DFT results

Experiment gives C (graphene, P63/mmc) a work function of 4.34 eV (monolayer, film). Within r2SCAN+rVV10, a 2D form of graphite (C) (P6₃/mmc) (number of layers: 1) (remark: doubtful) is found to have a work function of 4.27 eV.
V_Ge× in A15 GeNb₃ (supercell of 32 atoms, under germanium-rich conditions) was studied in PBE, where its defect formation energy equals 4.35 eV.
HfSSe (P2/m) was studied in PBE+D3(BJ), where its volume equals 22.9 Å³ per atom.
Within RPBE, Cl₃HK₂Na₂ (I4/mmm) is found to have a volume of 28.9 Å³ per atom.
The (11-20) surface plane of CNNbZr (P3m1) (6.2 Å thick) was studied in PBE, where its theoretical band gap equals 0.00 eV.
As₂GaIn₂P (Imm2) was studied in MACE-MPA-0 (machine-learned potential), where its shear modulus (Hill average) equals 25.66 GPa, its Young's modulus (Hill average) equals 67.20 GPa, its Poisson's ratio (Hill average) equals 0.309, its Vickers hardness (empirical estimate) equals 3.875 GPa, its longitudinal speed of sound in a polycrystal equals 4.316 km/s and its transverse speed of sound in a polycrystal equals 2.268 km/s.
The (100) surface plane of CoIrSi₂ (P2₁) (13.7 Å thick) was studied in PBEsol, where its work function equals 4.82 eV.
Ge₂MoSi₄W₂ (Fmm2) was studied in PBEsol, where its energy of formation equals -0.34 eV per atom.
Ga2Te5 (I4/m) was studied in PBE, where its energy of formation equals -0.25 eV per atom.
Within PBE+D3(BJ), Bi substituting for W (site 2 of 4) in W4S7Te (P3m1) (8.33% Bi) is found to have a lattice constant a of 3.261 Å, a lattice constant c of 24.45 Å, a mean distance from the doped site to its 6 nearest neighbours of 2.691 Å and a change in volume per atom of 3.543 %.
Ga₆S₅Se (Cm) was studied in PET-OMat-S+D3(BJ) (machine-learned potential), where its volume equals 22.1 Å³ per atom.
The (010) surface plane of MnMo (Cmmm) (12.7 Å thick) was studied in PBEsol, where its work function equals 4.68 eV.
The (001) surface plane of pseudobrookite MgO₅Ti₂ (5.1 Å thick) was studied in MACE-MPA-0+D3(BJ) (machine-learned potential), where its surface energy equals 1.50 J/m².
Within r²SCAN, a slab cut parallel to the (001) plane of OsSe₂ (film thickness ~9 Å) is found to have a theoretical band gap of 0.38 eV.
Within PBE, WMo (Cmme) is found to have a theoretical band gap of 0.00 eV.
Within PET-OMat-S (machine-learned potential), Ta2ReMoS8 (Cm) (remark: doubtful: it includes the strain energy of another functional's geometry) is found to have an energy of formation of -0.90 eV per atom.